DFT results

- B1 potassium fluoride: r²SCAN+D3 K0 38 GPa [lab value: bulk modulus = 30.5 GPa]
- CaWO4 (I41/a): revPBE+D3 (remark: the highest polar mode's) νTO(Γ) 775 1/cm
- hexagonal lanthanum oxide: BEEF-vdW average volume per atom 16.9 Å3/atom [lab value: La2O3 (Ia-3): volume = 18.62 Å³/atom (diffraction)]
- Sr4V2O4(Se2O5)(SeO3)4 (Fdd2), on the r2SCAN structure: hybrid DFT (HSE06) computed bandgap energy 4.15 eV [lab value: band gap = 2.66 eV (powder, UV-vis diffuse reflectance)]
- LiI (lithium iodide) (Fm-3m): HSE06+D3 elastic stiffness coefficient c33 50.3 GPa, elastic stiffness coefficient c44 18.7 GPa, elastic stiffness coefficient c66 18.7 GPa [lab value: C44 = 13.5 GPa (single crystal, 298 K)]
- alpha-boron suboxide: DFT (PBE) isotropic modulus of rigidity 207 GPa, isotropic modulus of elasticity E 477 GPa, polycrystalline Poisson's ratio ν 0.150, elastic stiffness coefficient c11 584 GPa, elastic stiffness coefficient c12 124 GPa, elastic stiffness coefficient c13 49.9 GPa [lab value: shear modulus = 198 GPa (ceramic, 298 K, with <1% B2O3, extrapolated to zero porosity), Young's modulus = 459 GPa (ceramic, 298 K, with <1% B2O3, extrapolated to zero porosity)]
- cubic BaF2 (Fm-3m): hybrid DFT (HSE06) average volume per atom 19.9 Å3/atom [lab value: volume = 19.86 Å³/atom (diffraction)]
- CuBaSeF (P4/nmm): SCAN lattice parameter a 4.210 angstrom, c-axis length 9.152 angstrom [lab value: a = 4.239, c = 9.122 Å]
- beryl (Be3Al2Si6O18): r²SCAN+rVV10 average volume per atom 11.6 Å3/atom [lab value: volume = 11.64 Å³/atom (diffraction)]
- hexagonal perovskite Ta4Ba5O15: revPBE lattice parameter a 5.879 angstrom, c-axis length 12.067 angstrom [lab value: a = 5.789, c = 11.82 Å (298 K, powder X-ray diffraction)]
- NiCO3 (nickel carbonate) (R-3c): r²SCAN0 enthalpy of formation -1.74 eV per atom [lab value: formation enthalpy = -1.376 eV/atom (298 K)]
- L21 SnTiCo2: DFT (PBE) average volume per atom 14.1 Å3/atom [lab value: volume = 13.96 Å³/atom (diffraction)]
- CeAl2 (Fd-3m): AM05 isotropic modulus of rigidity 52.9 GPa, isotropic modulus of elasticity E 130 GPa, polycrystalline Poisson's ratio ν 0.223, elastic stiffness coefficient c11 173 GPa, elastic stiffness coefficient c12 30.5 GPa, elastic stiffness coefficient c13 30.5 GPa [lab value: Poisson's ratio = 0.168]
- InF3 (indium fluoride) (R-3c): DFT (PBEsol) enthalpy of formation -2.50 eV per atom [lab value: formation enthalpy = -1189 kJ/mol]
- CrP4 (chromium tetraphosphide) (C2/c): revPBE longitudinal velocity of sound 7.67 km s⁻¹, shear sound velocity 4.91 km s⁻¹, Debye temperature (ΘD) 633 K
- Ru4LaP12 (Im-3): PBE+D3 enthalpy of formation -0.79 eV per atom